{"compound": "Rh2Pd3", "space_group": "R-3m", "method": "PET-OMat-S (machine-learned potential)", "lowest optical-branch frequency at the BZ center (negative for an imaginary mode) [cm^-1]": 53.32}
{"compound": "NaBaAs", "space_group": "No. 189", "method": "hybrid DFT (HSE06)", "computed direct gap Eg,dir [eV]": 1.390, "harmonic average of the effective mass of holes over crystal directions [m_e]": 0.315}
{"compound": "NiAgCu6", "space_group": "Pmm2", "system": "-1% biaxial strain in the (010) plane", "method": "hybrid DFT (HSE06)", "computed band-gap energy [eV]": 0.0}
{"compound": "RbSrSb", "space_group": "No. 194", "method": "hybrid DFT (HSE06)", "formation energy [eV/atom]": -0.8}
{"compound": "Ga₅B₂P₄Sb₃", "space_group": "No. 160", "method": "MS0", "remark": "doubtful: it includes the strain energy of another functional's geometry", "formation energy [eV/atom]": -0.1}
{"compound": "ordered In₀.₅Al₀.₅S", "space_group": "No. 122", "method": "r2SCAN+rVV10", "volumetric mass density [g/cm^3]": 3.540, "average nearest-neighbor distance ⟨dNN⟩ [Å]": 2.471, "cell parameter a [Å]": 6.875, "unit cell dimension c [Å]": 8.174, "min. NN distance for In [Å]": 3.120}
{"compound": "Sr3GeO", "space_group": "Pnma", "system": "-1.2% uniaxial strain along [010]", "method": "DFT (r2SCAN)", "distance from strontium to the furthest atom in its first coordination sphere [Å]": 2.574, "average strain perpendicular to the loading direction [%]": 0.247}
{"compound": "C6Cl4O2", "space_group": "P21/c", "system": "+0.75% biaxial strain in the (001) plane", "method": "rVV10", "volume per atom [Å^3/atom]": 16, "measured": "unstrained C6Cl4O2 (P21/c): volume = 16.71 Å³/atom (123 K, diffraction)"}
{"compound": "TiPdGeSi", "space_group": "No. 31", "method": "optPBE-vdW", "volume per atom [Å^3/atom]": 16}
{"compound": "Sr2CuPd3P4", "space_group": "P-4m2", "system": "+3% biaxial strain in the (001) plane, other dimensions held", "method": "DFT-PBEsol", "average in-plane normal stress (+ tensile, − compressive) [GPa]": 6.095}
{"compound": "hafnium disulphide", "space_group": "No. 29", "method": "TPSS", "volume per atom [Å^3/atom]": 20}
{"compound": "ordered RuIn₀.₂Al₀.₈", "space_group": "No. 123", "method": "DFT (LDA)", "volume per atom [Å^3/atom]": 14}
{"compound": "RuCrAs2", "space_group": "Pmc21", "system": "on the lattice of RuCrP2", "method": "PBEsol+DMFT", "largest long-lived d-shell local moment in the paramagnetic state [Bohr magnetons]": 0.625, "maximum short-time (τ = 0) d-shell moment [Bohr magnetons]": 1.983, "effective mass enhancement": 1.533}
{"compound": "Cu₄Ni", "space_group": "No. 139", "method": "hybrid DFT (HSE06)", "DOS within ~0.2 eV of EF [states/eV per atom]": 0.315}
{"compound": "Fe₃Ga₂Si₄", "space_group": "No. 63", "method": "DFT-PBEsol", "elastic Debye temperature θD [K]": 592.0}
{"compound": "FePS₄", "space_group": "No. 12", "system": "at the lattice parameters of FePSe₄", "method": "rev-vdW-DF2", "DOS within ~0.2 eV of EF [states/eV per atom]": 0.438, "spin polarization around the Fermi energy [%]": -84.95, "maximum local spin moment [Bohr magnetons]": 1.066}
{"compound": "BaCo₂Si", "space_group": "No. 194", "method": "HISS", "computed band-gap energy [eV]": 0.0}
{"compound": "Ru₃Cu₂Co₂", "space_group": "No. 12", "method": "MS1", "DOS within ~0.2 eV of EF [states/eV per atom]": 0.934, "spin polarization around the Fermi energy [%]": -13.43, "maximum local spin moment [Bohr magnetons]": 1.728}
{"compound": "Hf₆NiBi₂", "space_group": "No. 189", "method": "DFT (r2SCAN)", "volume per atom [Å^3/atom]": 21}
{"compound": "ordered CsCaP₀.₅As₀.₅", "space_group": "No. 51", "method": "vdW-DF-cx", "remark": "doubtful: it includes the strain energy of another functional's geometry", "energy per atom referenced to the P4mm atomic arrangement [meV per atom]": -0.471}
{"compound": "Rb₂MoOCl₅", "space_group": "No. 107", "method": "HLE17", "magnetization M [μB/atom]": 0.1}
{"compound": "CrPt₉Cu₂", "space_group": "No. 123", "method": "DFT (r2SCAN)", "remark": "doubtful", "modulus of rigidity (Hill average) [GPa]": 83.00, "isotropic Young's modulus in the Voigt–Reuss–Hill (VRH) scheme [GPa]": 223.4, "second-order elastic constant C11 [GPa]": 320.7, "second-order elastic constant C12 [GPa]": 205.8, "second-order elastic constant C13 [GPa]": 199.9, "second-order elastic constant C33 [GPa]": 320.1}
{"compound": "AuCu₂Li", "space_group": "No. 119", "method": "hybrid DFT (HSE06)", "remark": "without LO-TO splitting", "highest phonon wavenumber at q = 0 (without LO–TO splitting) [cm^-1]": 382}
{"compound": "pyrite-type GeN₂", "method": "evGW@r2SCAN", "computed direct gap Eg,dir [eV]": 4.955, "median photon energy hν for optical transitions [eV]": 10.52}
{"compound": "MgZrPt₄Ga₂", "space_group": "No. 38", "system": "+3% isotropic strain within the (001) plane", "method": "SCAN+rVV10", "DOS within ~0.2 eV of EF [states/eV per atom]": 0.347}
{"compound": "Ga₂CS", "space_group": "No. 115", "method": "PET-OMat-S (machine-learned potential)", "modulus of rigidity (Hill average) [GPa]": 63.35, "isotropic Young's modulus in the Voigt–Reuss–Hill (VRH) scheme [GPa]": 156.4, "second-order elastic constant C11 [GPa]": 218.1, "second-order elastic constant C12 [GPa]": 17.55, "second-order elastic constant C13 [GPa]": 61.47, "second-order elastic constant C33 [GPa]": 166.2}
{"compound": "Ta₂TiMoSi₄", "space_group": "No. 25", "system": "uniaxially strained by +1% along [010]", "method": "hybrid DFT (HSE06)", "DOS within ~0.2 eV of EF [states/eV per atom]": 0.296, "energy relative to the unstrained structure [meV per atom]": 1.259, "σ (uniaxial, tension positive) [GPa]": 2.550}
{"compound": "CuSnCl₃", "space_group": "No. 6", "method": "DFT-PBEsol", "volume per atom [Å^3/atom]": 27}
{"compound": "Ti₂MnIr₂PdAl₂", "space_group": "No. 115", "method": "MACE-MPA-0 (machine-learned potential)", "second-order elastic constant C44 [GPa]": 104.5, "νH": 0.341, "vL (polycrystal) [km s⁻¹]": 5.064, "transverse elastic wave velocity in the polycrystal [km s⁻¹]": 2.487, "elastic Debye temperature θD [K]": 342.4}
{"compound": "D022 vanadium trialuminide", "system": "+1% isotropic strain within the (110) plane", "method": "TPSS", "computed band-gap energy [eV]": 0.0}
{"compound": "Zr₃Au", "space_group": "No. 123", "method": "DFT-PBEsol", "DOS within ~0.2 eV of EF [states/eV per atom]": 0.741, "average electron speed at the Fermi level [10⁵ m/s]": 3.069}
{"compound": "La₄AuAg₂Ga", "space_group": "No. 166", "method": "DFT (r2SCAN)", "DOS within ~0.2 eV of EF [states/eV per atom]": 0.806}